{"compound": "Ti3Sn", "space_group": "Pm-3m, cubic", "method": "HSEsol", "cell volume per atom [A^3/atom]": 17.3}
{"compound": "CaY2Cu2Au", "space_group": "I4mm, tetragonal", "method": "optB86b-vdW", "remark": "doubtful: it includes the strain energy of another functional's geometry", "formation energy [eV atom⁻¹]": -0.43}
{"compound": "ScCuAl2", "space_group": "P4/mmm, tetragonal", "method": "revTPSS", "density of states within about 0.2 eV of the Fermi energy [states/eV per atom]": 0.517, "average vF [10⁵ m/s]": 5.593}
{"compound": "ZrSn2S3Se3", "space_group": "P3m1, trigonal", "method": "rVV10", "reciprocal of the direction-averaged inverse hole effective mass [m₀]": 0.588, "modulus of rigidity (Hill average) [GPa]": 18.89, "aggregate Young's modulus Y (VRH) [GPa]": 48.11, "elastic tensor component C11 [GPa]": 108.9, "elastic tensor component C12 [GPa]": 28.49}
{"compound": "WRu2Zn", "space_group": "Fm-3m, cubic", "system": "at 10 GPa", "method": "PET-MAD-S 1.6 (machine-learned potential)", "lowest optical-branch frequency at the BZ center (negative for an imaginary mode) [cm⁻¹]": 158.5}
{"compound": "MoIr2Al", "space_group": "P4/mmm, tetragonal", "system": "on the lattice of MoNi2Al", "method": "AM05", "density of states within about 0.2 eV of the Fermi energy [states/eV per atom]": 0.320, "average vF [10⁵ m/s]": 6.640}
{"compound": "Fe6Pt4NiPd", "space_group": "I4/mmm, tetragonal", "method": "r²SCAN", "cell volume per atom [A^3/atom]": 13.5}
{"compound": "MgZrZn", "space_group": "P4/nmm", "system": "+3.6% biaxial strain in the (001) plane, other dimensions held", "method": "optB88-vdW", "density of states within about 0.2 eV of the Fermi energy [states/eV per atom]": 0.701}
{"compound": "tantala", "space_group": "Pmmn, orthorhombic", "system": "-2% biaxial strain in the (001) plane", "method": "r²SCAN", "cell volume per atom [A^3/atom]": 13.5, "lab value": "unstrained Ta2O5 (Pmmm): volume = 12.73 Å³/atom (diffraction)"}
{"compound": "2H-elemental silver", "system": "+2% biaxial strain in the (11-20) plane", "method": "PBEsol", "cell volume per atom [A^3/atom]": 17.1, "lab value": "unstrained Ag (P63/mmc): volume = 17.81 Å³/atom (diffraction)"}
{"compound": "AlTlSb2", "space_group": "I-42d", "method": "HSE03", "remark": "doubtful: the gap is so narrow that the bands may be inverted", "reciprocal of the direction-averaged inverse hole effective mass [m₀]": 0.039}
{"compound": "Ga7As6Bi", "space_group": "I-4m2, tetragonal", "method": "HISS", "calculated bandgap energy [eV]": 0.77}